Simulation summary

Calculations on As1 Be2 P3 Si2 (C2) with PET-OMAD-S (machine-learned potential) yield a V/N of 17 Å³ per atom.
Calculations on SrMg5Sb4 (P-3m1) with LDA yield a V/N of 27 Å³ per atom.
Experiment gives unstrained B2 Re1 (P63/mmc) a volume of 9.08 Å³/atom (diffraction). With PBEsol, we obtain for B2 Re1 (R3̄m) ((101̄0)-plane biaxial strain: -0.8%) a V/N of 9 Å³ per atom.
When CoSi2 (Fm-3m) is measured, the volume is 12.87 Å³/atom (diffraction). Calculations on CoSi2 (Cmce) with HSE06 yield a V/N of 12 Å³ per atom.
With BEEF-vdW, we obtain for Al9 Mo1 Nb2 (Fmmm) a V/N of 16 Å³ per atom.
With PET-OMat-S (machine-learned potential), we obtain for Cd1 Mg2 Sc6 Zn3 (Cmmm) a V/N of 21 Å³ per atom.
Calculations on Co1 Fe1 Si1 W1 (F4̄3m) with r²SCAN+rVV10 yield a V/N of 12 Å³ per atom.
Measurements on AlN (P63mc) find a volume of 10.43 Å³/atom (diffraction). Calculations on zinc-blende AlN with SCAN yield a V/N of 10 Å³ per atom.
With HSE06, we obtain for Ge2 Ir1 Pd1 (Pmc2₁) a V/N of 16 Å³ per atom.
Calculations on AgIn2PSe2 (I-4m2) with TPSS yield a V/N of 28 Å³ per atom.
With HSE06, we obtain for Ga2 Li2 S3 Se1 (C2) a V/N of 21 Å³ per atom.
With PBEsol, we obtain for MoIr4Al5 (P4/mmm) a V/N of 14 Å³ per atom.
With PET-OMat-S (machine-learned potential), we obtain for As2 S2 Se1 (Pnnm) a V/N of 24 Å³ per atom.
With MACE-MPA-0 (machine-learned potential), we obtain for Ir2 La1 Ta2 (Fmmm) a V/N of 22 Å³ per atom.
With PET-OMat-S (machine-learned potential), we obtain for Be1 C1 N2 (I4̄m2) (under an applied pressure of 5 GPa) a V/N of 9 Å³ per atom.
With r2SCAN, we obtain for Cu2InAlSSe3 (P1) a V/N of 22 Å³ per atom.
In experiments on Al1 Na1 O4 Si1 (P32), the volume is 13.44 Å³/atom (300 K, diffraction). Calculations on Al1 Na1 O4 Si1 (I4̄) with revTPSS yield a V/N of 14 Å³ per atom.
Calculations on S3 Se3 Ti1 Zr2 (P1) with MACE-MPA-0+D3(BJ) (machine-learned potential) yield a V/N of 22 Å³ per atom.
With HISS, we obtain for černýite (Cu₂CdSnS₄) a V/N of 21 Å³ per atom.
Calculations on SrCdSn2O6 (R3) with PBEsol yield a V/N of 14 Å³ per atom.
With r²SCAN+SOC, we obtain for Cd2LaS3 (P-3m1) a V/N of 22 Å³ per atom.
Calculations on Fe5 W1 (P6̄2m) with r2SCAN yield a V/N of 11 Å³ per atom.
With AM05, we obtain for B2 CoSi a V/N of 10 Å³ per atom.
With r2SCAN, we obtain for Au1 Pt1 (Pmmn) a V/N of 16 Å³ per atom.